Calculated properties

* hexagonal MoP in P-6m2, No. 187, (11-20)-oriented surface, 4.8 Å thick layer: DFT-PBEsol work function 4.8 eV
* cubic BV in Fm-3m, No. 225: DFT (LDA) density of states within about 0.2 eV of the Fermi level 0.281 states/eV per atom, mean Fermi velocity 4.291 10⁵ m/s
* tetragonal BMo in I4_1/amd, No. 141, (110)-oriented surface, 4.4 Å thick layer: DFT-PBE mean distance to the nearest neighbour 2.027 Å, distance between the film's outermost nuclei 2.700 Å, shortest distance between two atoms 1.771 Å
* CaCd2As2 in P-3m1, (11-20) surface, 6.7 Å film: DFT-PBE surface energy 0.6 J/m2
* monoclinic CGe2Si8Sn in Cm, No. 8: DFT (LDA) (remark: doubtful: it includes the strain energy of another functional's geometry) energy of mixing from SnGe3Si8 and SnC3Si8 in the P1 structure 90.48 meV/atom
* trigonal SeTeZr in P3m1, No. 156, two-dimensional crystal, number of layers: 3: rev-vdW-DF2 (remark: doubtful) work function 5.2 eV
* rock-salt NaBr in Fm-3m, (110) surface, 6.3 Å film: AM05 electron affinity 1.8 eV [experimental value: NaBr (Fm-3m): electron affinity = 0.4 eV (experimental parameter quoted from the review by Poole et al.)]
* trigonal Al2F9Ga in P-3m1, No. 164: DFT-PBEsol elastic Debye temperature 662.5 K
* rhombohedral Sb, (0001)-oriented surface, 11.1 Å thick layer: PW91+SOC (remark: doubtful) density of states within about 0.2 eV of the Fermi level 0.080 states/eV per atom
* orthorhombic InN3ScY in Imm2, No. 44, (010)-oriented surface, 4.7 Å thick layer: HSE03 ionization potential 4.2 eV
* Na3SI in Pm-3m: DFT-PBEsol calculated band gap 2.4 eV
* orthorhombic AlGaNP in Pmm2, No. 25, Se at the P position, site fraction 1/8: DFT-PBE substitution energy -0.2 eV
* WC-type TeZr, neutral vacant Zr site, 36-atom supercell: DFT-PBEsol mean outward shift of the defect site's first shell of neighbours -0.043 Å, largest shift of a host atom 0.057 Å
* tetragonal Br2Cs2I4Sn in I4/mmm, No. 139, Cl at the Br position, site fraction 1/8: PBE0 calculated gap between filled and empty levels 2.000 eV
* trigonal Au2Li in P-3m1, No. 164, (0001) biaxial strain ε = +1.2% (a {111} plane of the underlying cubic structure): DFT-PBEsol lattice constant a 2.858 Å, lattice constant c 6.792 Å
* rhombohedral ordered ZnSe0.5Te0.5 in R3m, No. 160, Sb at the Zn position (next to 1 Se and 3 Te), site fraction 1/14: DFT-r2SCAN lattice constant a 4.167 Å, lattice constant c 20.99 Å, mean distance from the doped site to its 4 nearest neighbours 2.930 Å, change in volume per atom 2.728 %
* monoclinic Al5GaTi6 in C2/m, No. 12, neutral Al-on-Ti antisite defect (next to 6 Al, 2 Ga and 4 Ti), supercell size: 36 atoms, reference: pure elements: DFT-PBEsol formation energy 0.2 eV
* HfO2, film, in (001) orientation,, thickness ~8 Å, Zr replacing the outermost Hf atoms: HSE06@PBE calculated smallest direct gap 4.930 eV
* tetragonal AsIn5N2P2 in I-4m2, No. 119: SevenNet-0 (machine-learned potential) volume 23 Å³/atom
* ordered GaSe0.5S0.5, neutral vacant Ga site (next to 1 Ga and 3 S) in a sheet, 36-atom supercell: DFT (LDA) (remark: doubtful) net spin moment of the cell 0.480 μB, largest spin moment on one atom 0.041 μB
* rhombohedral Bi2Te3 in R-3m, No. 166, two-dimensional crystal, number of layers: 2: DFT (LDA) electron affinity 4.7 eV [experimental value: Bi2Te3 (R-3m): electron affinity = 5.2 eV]
* MoSeTe, two-dimensional crystal: DFT-PBE calculated widest gap near the Fermi level 1.388 eV, calculated gap between filled and empty levels 1.388 eV
* tetragonal O3W in P4/ncc, No. 130, (100)-oriented surface, 7.9 Å thick layer: DFT-r2SCAN electron affinity 6.5 eV [experimental value: O3W (P21/c): electron affinity = 6.4 eV]
* tetragonal AsCuSiZr in P4/nmm, No. 129, neutral vacant Cu site, supercell size: 32 atoms, reference: pure elements: DFT-PBE (remark: doubtful: it includes the strain energy of another functional's geometry) formation energy -0.1 eV